CeRu2Ge2 (I4/mmm): theory against experiment

Band gap: measured: 0 eV (a metal, no gap) | calculated: r2SCAN+rVV10 0.00 eV; DFT (r2SCAN) 0.00 eV; hybrid DFT (HSE06) 0.00 eV
Lattice constant a: measured: 4.27 Å (CeAl2Ga2 type); 4.256 Å (1.5 K, neutron powder diffraction); 4.269 Å (polycrystal, X-ray diffraction) | calculated: DFT-PBEsol 4.224 Å
Lattice constant c: measured: 10 Å (1.5 K, neutron powder diffraction); 10.088 Å (CeAl2Ga2 type); 10.048 Å (polycrystal, X-ray diffraction) | calculated: DFT-PBEsol 9.878 Å